First-principles data

intermetallic TiAu2 (space group I4/mmm, no. 139) by MS1 => mean atomic volume 16.5 A^3/atom; vs observed: volume 16.74 Å³/atom (diffraction)
HfZrCo2Zn (space group Imm2) by HSE06 => θ_D from elastic constants 274.8 K
W2VC2Si (space group Amm2, no. 38) by HSEsol+SOC => calculated electronic band gap 0.00 eV
scandium titanium tin nitride (Sc3TiSn2N2) (space group P3m1, no. 156) by PBEsol => mean atomic volume 15.8 A^3/atom
indium gallium yttrium nitride (InGaY2N4) (space group R3m, no. 160), +2.4% uniaxial deformation along [11-20] by TASK => calculated smallest valence-to-conduction band gap at the same k-point 1.586 eV
BaGeF6 (space group Fm-3m) by r2SCAN => D_calc 3.183 g cm⁻³, mean nearest-neighbor separation 1.899 angstrom, lattice parameter along the a axis 8.776 angstrom, average Ge-site bond length (6 nearest neighbors) 1.801 angstrom; vs observed: BaGeF6 (R-3m): density 4.56 g/cm³
Sc3In4Si2 (space group P-62m) by HSE12s => mean atomic volume 21.1 A^3/atom
Y4Se3SCl4 (space group Fmm2, no. 42), applied [100]–[001] shear of +0.75% by HSE06+D3(BJ) => wavenumber of the lowest-lying optical phonon at the Brillouin zone centre (negative if imaginary) 59.82 cm⁻¹
intermetallic AgIr7 (space group P4/mmm, no. 123), -1.5% biaxial strain parallel to (110), zero out-of-plane strain by HSE12s+SOC => electronic DOS in a window of about ±0.2 eV centered on the Fermi energy 0.651 states/eV per atom, energy relative to the unstrained structure 14.25 meV per atom, average in-plane stress (σ_xx + σ_yy)/2 (tensile > 0) -11.25 GPa
SbNS2Cl6 (space group Immm, no. 71) by PBEsol+D3 (remark: without LO-TO splitting) => ω_max(Γ) 1516 cm⁻¹
KYPo2 (space group P63/mmc) by SG4 => hole conductivity effective mass (directional harmonic mean) 0.294 m₀
Zr2Nb2CO3 (space group Cmmm, no. 65) by HSEsol => electronic DOS in a window of about ±0.2 eV centered on the Fermi energy 0.299 states/eV per atom
intermetallic ScAuCu (space group P4/mmm, no. 123) by r2SCAN+SOC => electronic DOS in a window of about ±0.4 eV centered on the Fermi energy 0.324 states/eV per atom
gallium aluminum nitride (GaAl2N3) (space group Immm, no. 71), -0.8% uniaxial deformation along [010] by MN12-SX => calculated smallest valence-to-conduction band gap at the same k-point 4.628 eV; vs observed: GaAl2N3 (alloy, P63mc): band gap 4.87 eV (film, optical transmittance and reflectance)
Li2Al2SiGe (space group P-4m2, no. 115) by LDA => Hill-averaged shear modulus G_H 55.01 GPa, isotropic Young's modulus in the Voigt–Reuss–Hill (VRH) scheme 129.3 GPa, highest zone-center phonon frequency of the computed cell 414.0 cm⁻¹, mixing enthalpy with respect to F-43m LiAlGe and F-43m LiAlSi -0.365 meV per atom, Voigt-Reuss-Hill Poisson ratio ν_VRH 0.176, polycrystalline longitudinal sound velocity 7.097 km/s
tetragonal LaVO4, under an applied pressure of 1.5 GPa by r2SCAN => mean atomic volume 15.0 A^3/atom; vs observed: LaVO4 (P21/c) at ambient pressure: volume 13.90 Å³/atom (293 K, diffraction)
nickel nitride (Ni8N) (space group Fm-3m, no. 225) by PBEsol => calculated electronic band gap 0.00 eV
intermetallic Hf3Zn2Ga (space group P-3m1, no. 164) by BEEF-vdW => formation energy per atom -0.22 eV per atom
zirconium telluride (ZrTe2) (space group R-3m, no. 166), -1.2% uniaxial deformation along [11-20] by rVV10 (remark: without LO-TO splitting) => ω_max(Γ) 202 cm⁻¹
hafnium titanium oxide (HfTi2O6) (space group P-31m, no. 162) by HSE06 => calculated smallest valence-to-conduction band gap at the same k-point 4.514 eV
scandium indium yttrium nitride (Sc2InY2N5) (space group I4mm, no. 107) by HSE06 => D_calc 5.815 g cm⁻³, mean nearest-neighbor separation 2.277 angstrom, lattice parameter along the a axis 3.325 angstrom, c-axis lattice parameter 23.38 angstrom, average Y-site bond length (6 nearest neighbors) 2.357 angstrom
intermetallic PtAu2 (space group I4/mmm, no. 139) by PBEsol => electronic DOS in a window of about ±0.2 eV centered on the Fermi energy 0.410 states/eV per atom, mean Fermi speed 8.333 10⁵ m/s, intraband plasma frequency ω_p (isotropic average) 7.022 eV, basal-plane Drude plasma energy ħω_p 7.228 eV, Drude plasma frequency for light polarized along c 6.593 eV, bulk resistivity × MFP, directional mean 8.746 10⁻¹⁶ Ω m²
magnesium molybdenum nitride (MgMoN2) (space group P6_3/mmc, no. 194), under biaxial strain of +2% in the (0001) plane by LDA => calculated electronic band gap 0.38 eV
RuNO2F6 (space group Cmmm, no. 65) by HSE06+D3(BJ) => K_0 15 GPa